First-principles data

| compound | space group | theory | result | lab value |
|---|---|---|---|---|
| cubic Ag2 Be1 Cl4 | Fd-3m | r2SCAN+rVV10 | atomic volume 20.4 A^3/atom | - |
| GaAs with 10^18.5 beryllium dopant atoms per cubic centimetre, synthesized at 600 °C with the anion share set to 0.5 | - | HSE (33% exact exchange) defect and phase energies with PBEsol corrections in mass action | solute supersaturation Δμ -0.368 eV | - |
| monoclinic Au1 Na8 O16 Sc7 | C2/m | r2SCAN meta-GGA | ρ 4.16 g/cc; energy above the convex hull of competing phases 38 meV atom⁻¹ | - |
| hexagonal Cu2 Sn1 Th1 | P6_3/mmc | r2SCAN meta-GGA | ΔE_f -0.42 eV per atom | - |
| Ni3S2 | R32 | GGA-PBE | magnetic moment 0.00 μ_B/atom | - |
| orthorhombic P1 S1 Sc1(100) | Pnma | r2SCAN meta-GGA | work function φ 5.68 eV | - |
| Au3Pd-coated rhenium (0001) at 90 °C under a strain of +0.8% | - | VASP (RPBE) | d-band centre position E_d -3.54 eV; min. ΔE_ex with the 2nd layer 1.06 eV; M-CO stretch of top-site CO 381 1/cm; Θ_CO 0.00 ML | - |
| tetragonal Cd1 Se2 Zn1 | P-4m2 | DD-RSH-CAM with spin-orbit coupling | theoretical band-gap energy 2.01 eV | Cd1 Se2 Zn1 (alloy, F-43m): band gap = 2.1 eV (experimental value quoted from Adachi's 2009 compilation) |
| cubic Ba2 Er1 O6 Sb1 | Fm-3m | r2SCAN meta-GGA | atomic volume 14.8 A^3/atom | volume = 14.80 Å³/atom (diffraction) |
| orthorhombic H1 La1 Pt1 | Cmcm | r2SCAN+rVV10 | theoretical band-gap energy 0.00 eV | - |
| trigonal B2 Ga1 In1 O6 | P312 | r2SCAN+rVV10 | atomic volume 9.6 A^3/atom | - |
| triclinic sodium hexafluorohafnate (Na2HfF6) | P-1 | r2SCAN meta-GGA | atomic volume 12.8 A^3/atom | - |
| Si: silicon with 2 P added and 3 Si removed, in charge state +1, structure 023dbc | - | Our DFT code (PBEsol) | energy relative to the starting structure -0.86 eV | - |
| SiC: 4H-SiC with 2 C and 1 O added, and 1 Si removed, structure 9005e8 | - | Our DFT code (PBEsol) | energy relative to the starting structure -5.09 eV | - |
| cubic Ag3 Nb1 S4 | P-43m | HSE06 hybrid DFT | theoretical minimum vertical gap between the valence and conduction bands 2.89 eV | - |
| rhombohedral As2 Ba1 O11 Ta2 | R-3c | GGA-PBEsol | ρ 5.86 g/cc | - |